Simulation summary

SCAN gives Ni (nickel) [#225] a volume per atom of 10.3 Å^3/atom. As measured, it has a volume of 10.94 Å³/atom (293 K, diffraction).
GFN1-xTB (tight binding) predicts that W2Mo2SSe7 [P3m1] (-2.4% biaxial strain in the (0001) plane) has a volume per atom of 18.2 Å^3/atom.
DFT-PBEsol predicts that RbBiO3 [#221] has a volume per atom of 15.4 Å^3/atom.
DFT-PBEsol predicts that InGaSb2 [P3m1] has a volume per atom of 31.4 Å^3/atom.
MEAM (force field) gives CSi3 [#115] a volume per atom of 15.2 Å^3/atom.
DFT-PBEsol gives Ca2HfMnBi4 [#115] a volume per atom of 26.9 Å^3/atom.
LAK predicts that Ta3AlC4 [#65] has a volume per atom of 10.9 Å^3/atom.
DFT-PBE gives WTi2VSi4 [#25] (-1.5% biaxial strain in the (001) plane) a volume per atom of 14.3 Å^3/atom.
DFT-PBE predicts that MgAl [#166] (-1% uniaxial strain along [1-100]) has a volume per atom of 19.7 Å^3/atom.
MACE-MPA-0 (machine-learned potential) gives Ga2Al2N3Sb [#6] a volume per atom of 14.9 Å^3/atom.
DFT-PBE predicts that Ti4AgCu3 [Amm2] (+2% biaxial strain in the (001) plane) has a volume per atom of 15.4 Å^3/atom.
PBE+D3 predicts that BiSb [P21/m] has a volume per atom of 33.6 Å^3/atom.
PBE+U gives Li2FeVF7 [#44] a volume per atom of 13.0 Å^3/atom.
DFT-PBE gives RuCoIr2Si8 [P2/m] a volume per atom of 14.8 Å^3/atom.
vdW-DF-cx gives Sc3SbTe6 [#160] a volume per atom of 30.3 Å^3/atom.
DFT (LDA) predicts that ordered WS0.5Se1.5 [#156] has a volume per atom of 19.0 Å^3/atom.